compound	space group	system	method	remark	result	observed
hexagonal BaAg5	P6/mmm	(0001)-plane biaxial strain: +1.6%	DFT-PBEsol	-	calculated bandgap energy 0.00 eV	-
rhombohedral ordered W0.25Mo0.75	R-3m	+2.4% strain along the [1-100] axis, no transverse cell relaxation	PET-MAD-S 1.6 (machine-learned potential)	-	strain energy per atom 9.271 meV per atom; σ_uniaxial (tensile > 0) 7.617 GPa	-
Li5NCl2	R-3m	at 6 GPa	HSEsol	-	calculated bandgap energy 2.90 eV	-
hexagonal GeCr4O7	P63	-	PBE+U	-	cell length a 7.995 Å; c-axis lattice parameter 4.981 Å	-
orthorhombic Hf2W	Cmmm	-	WC	-	mean density of states in a window of roughly ±0.2 eV centred on E_F 1.326 states/eV per atom	-
trigonal PbVCSn	P3m1	-	rev-vdW-DF2	-	heat of formation 0.35 eV per atom	-
cubic Ba2RuTaO6	Fm-3m	+1% uniaxial deformation along [001]	DFT-PBEsol	-	volume per atom 13.1 Å^3/atom	-
orthorhombic ordered NiGe0.5Si0.5	Pmc21	+4.5% shear, axes [010] and [001]	RPBE	-	mean density of states in a window of roughly ±0.2 eV centred on E_F 0.321 states/eV per atom; strain energy per atom 8.883 meV per atom; shearing stress 4.810 GPa	-
trigonal BaSr2Ti3O9	P-3m1	(0001)-plane biaxial strain: -0.5%	rigid-ion Morse (force field)	-	strain energy per atom 0.705 meV per atom; mean in-plane stress σ_∥ (positive = tensile) -1.889 GPa	-
LiAsSe2	C2/m	-	PBE+D2	-	volume per atom 20.6 Å^3/atom	LiAsSe2 (Cc): volume 21.74 Å³/atom (100 K, diffraction)
monoclinic Hf2TiVO8	P2	-1.2% uniaxial deformation along [010]	MACE-MPA-0 (machine-learned potential)	-	volume per atom 12.9 Å^3/atom	-
AgCu2In	F-43m	-	PET-MAD-S 1.6 (machine-learned potential)	-	heat of formation 0.08 eV per atom	-
GeSiCSn	R3m	-	rev-vdW-DF2	-	volume per atom 17.7 Å^3/atom	-
trigonal WTiSSe3	P3m1	+3% biaxial strain parallel to (0001), zero out-of-plane strain	PBE+D3(BJ)	-	mean density of states in a window of roughly ±0.2 eV centred on E_F 0.208 states/eV per atom; strain energy per atom 21.85 meV per atom; mean in-plane stress σ_∥ (positive = tensile) 5.733 GPa	-
monoclinic NaP2SbSe6	C2	-	PBE+D3(BJ)	-	volume per atom 26.0 Å^3/atom	-
BiNiO3	R3c	-	MACE-MPA-0 (machine-learned potential)	doubtful: it relaxed to a cell whose proportions differ from the given one's by over 8%	volume per atom 12.7 Å^3/atom	-
orthorhombic MgMoO3	Cmcm	-	PW91	doubtful: it includes the strain energy of another functional's geometry	heat of formation -2.10 eV per atom	-
Ba4Zr3PbO12	Im-3m	-	MACE-MPA-0 (machine-learned potential)	-	heat of formation -2.99 eV per atom	-
Ba2TaZrO6	P4/mmm	on the lattice of Ba2TaRuO6	DFT-PBEsol	-	average distance from each atom to its closest neighbor 2.167 Å; mean distance between the zirconium site and the 6 closest atoms 2.031 Å	-
rhombohedral LiTaF3	R-3	-	PBE+U	doubtful	CBM effective mass 0.21 mₑ	-
hexagonal ordered NiSe0.25Te0.75	P-6m2	-	optB86b-vdW	-	calculated bandgap energy 0.00 eV	-
monoclinic Ge7Se6Te	C2/m	-	DFT (LDA)	without LO-TO splitting	highest Γ-point phonon frequency 183 cm-1	-
Co4NiSi10	I4/m	-0.75% biaxial strain in the (001) plane	GFN1-xTB (tight binding)	-	strain energy per atom 0.664 meV per atom; mean in-plane stress σ_∥ (positive = tensile) -1.092 GPa	-
monoclinic BaBiO3	C2/m	-	DFT-PBEsol	-	minimum pair distance r_min around Bi sites 2.141 Å	-